Calculated properties

GGA-PBE predicts that güggenite (Cu$_2$MgO$_3$) ((001) in-plane biaxial strain of -3%) has a density of states within about 0.4 eV of the Fermi level of 0.345 states/eV per atom.

CHGNet 0.3.0 (machine-learned potential) gives rock salt tantalum carbide a longitudinal speed of sound in a polycrystal of 4.909 km/s, a transverse speed of sound in a polycrystal of 1.975 km/s and an elastic Debye temperature of 297.0 K. As measured, it has a Debye temperature of 616 K (NaCl type, calorimetric).

HSE06@PBE predicts that MgZnO2 (P3m1) (P3m1 order with 25% unlike pairs) has a theoretical band gap of 3.3 eV. Measurements on MgZnO2 (alloy, P63mc) find a band gap of 4.5 eV (film).

GGA-PBEsol gives monoclinic AlSc$_2$Y$_2$N$_5$ (Cm) (-3.6% uniaxial deformation along [100]) a lattice constant a of 9.759 Å, a lattice constant b of 4.651 Å, a lattice constant c of 7.085 Å, a density of 5.093 g/cm³, a mean distance to the nearest neighbour of 2.110 Å and a shortest distance from Al to its first shell of neighbours of 1.991 Å.

GGA-PBE predicts that MoSn3S8 (R-3m) (remark: not the ground state) has a density of states within about 0.4 eV of the Fermi level of 0.365 states/eV per atom and a spin polarisation near the Fermi level of 38.21 %.

GGA-PBEsol predicts that trigonal GeSi$_5$C$_6$ (P3m1) has a lowest optical phonon at the zone centre (negative if imaginary) of 119.8 cm⁻¹, a mean electronic relative permittivity of 7.313, a long-wavelength refractive index (mean over directions) of 2.704 and a birefringence (extraordinary less ordinary index) of 0.053.

GFN1-xTB (tight binding) predicts that tetragonal GaAl$_2$As$_3$ (I-4m2) (+3% biaxial strain in (110), no Poisson relaxation) (remark: without LO-TO splitting) has a highest zone-center phonon frequency of 327 cm-1.

HSE06@PBE predicts that SnCdO2 (P21/m) has a theoretical smallest direct gap of 1.571 eV.

GGA-PBEsol gives tetragonal CoFeMn (I4mm) (sheared by +2.25% between the [100] and [001] axes) (remark: doubtful) a net magnetic moment of 0.4 μB/atom.

HSE gives Ga5AlAs6 (R3) (+1.2% biaxial strain in the (0001) plane) a theoretical band gap of 1.0 eV.

GGA-PBE predicts that rhombohedral Sr$_2$SiCO$_6$ (R32) ((0001) in-plane biaxial strain of +1%) has a volume of 16 Å³/atom.

PET-MAD-S 1.6 (machine-learned potential) gives trigonal Nb$_2$TaVN$_4$ (P3m1) an elastic constant C44 of 212.1 GPa, a Poisson's ratio (Hill average) of 0.192, a longitudinal speed of sound in a polycrystal of 7.772 km/s, a transverse speed of sound in a polycrystal of 4.801 km/s and an elastic Debye temperature of 723.8 K.